{"compound": "FeAs", "space_group": "P63/mmc", "method": "LDA (VWN)", "remark": "not the ground state", "DOS near E_F (about ±0.2 eV) [states/eV per atom]": 0.936, "mean Fermi speed [10⁵ m/s]": 3.220, "spin polarisation in the vicinity of the Fermi level [%]": -31.40, "largest local magnetic moment (spin contribution) [Bohr magnetons]": 0.785, "observed": "FeAs (orthorhombic MnP-type, Pnma): ordered moment 0.5 μB (powder, for Fe, 12 K, neutron diffraction)"}
{"compound": "ZrTaSe2Te2", "space_group": "P-3m1", "system": "at 0.5 GPa", "method": "OFR2", "DOS near E_F (about ±0.2 eV) [states/eV per atom]": 0.478}
{"compound": "AgPd2Zn", "space_group": "Fm-3m", "method": "hybrid DFT (HSE06)", "DOS near E_F (about ±0.2 eV) [states/eV per atom]": 0.136}
{"compound": "MnP-type NiSi", "space_group": "Pnma", "system": "+2.25% shear strain between [001] and [010]", "method": "MS1", "DOS near E_F (about ±0.2 eV) [states/eV per atom]": 0.268}